crystal; symmetry; system; experiment; method; result
trigonal LiCrTe2; P-3m1, #164; -; -; AM05; net spin moment 0.75 μ_B/atom
hcp nickel; P63/mmc, #194; spins alternating (11-20) planes; Ni (Fm-3m): saturation moment per atom 0.616 μB (near 0 K); DFT-PBE; net spin moment 0.00 μ_B/atom
tetragonal ordered PbHf0.5Ti0.5O3; P4mm, #99; +1.6% biaxial strain in the (110) plane, other dimensions held; -; MACE-MPA-0 (machine-learned potential); "energy relative to the unstrained structure 5.041 meV atom⁻¹; mean biaxial stress (tension positive) 3.416 GPa"
orthorhombic NbV3O8; Pmmm, #47; +4.5% shear strain between [100] and [010]; -; DFT-PBEsol; "electronic density of states near the Fermi level (within about 0.4 eV) 0.546 states/eV per atom; spin polarization around the Fermi energy 79.11 %; maximum site-projected spin moment 1.003 μB; energy relative to the unstrained structure 7.213 meV atom⁻¹; shearing stress (τ) 4.989 GPa"
cubic Mn3Cr4O6F6; I-43m, #217; -; -; PBE+U; cell length a 8.413 Å
Eu3Pd20Si6; Fm-3m; -; -; PBE+U; heat of formation -0.70 eV/atom
orthorhombic Bi3InN4; Pmmm, #47; -; -; DFT-PBEsol; cell volume per atom 15.6 Å3/atom
orthorhombic Cr4PtSi; Pccm, #49; -; -; DFT-PBE; cell volume per atom 13.2 Å3/atom
rhombohedral ordered AlP0.5As0.5; R3m, #160; -; -; DFT-r2SCAN; theoretical E_g^dir 2.636 eV
hexagonal ordered TiSi0.5Ge0.5; P-6m2, #187; -0.8% biaxial strain in the (0001) plane; -; DFT-PBEsol; "mean Fermi speed 2.958 10⁵ m/s; energy relative to the unstrained structure 0.872 meV atom⁻¹; mean biaxial stress (tension positive) -0.736 GPa"
monoclinic ReWMoO9; P2/m, #10; on the lattice of CrWMoO9; -; DFT-PBEsol; electronic density of states near the Fermi level (within about 0.4 eV) 0.122 states/eV per atom
ZrS; P4/nmm; -0.75% biaxial strain in the (001) plane; unstrained ZrS (P4/nmm): a = 3.55, c = 6.31 Å (diffraction); DFT (LDA); "cell length a 3.533 Å; lattice parameter c 5.397 Å; density 6.078 g/cc; avg. NN distance r_NN 2.567 Å; minimum first-shell distance around Zr 2.567 Å; maximum distance from Zr to its first-shell neighbors 2.752 Å"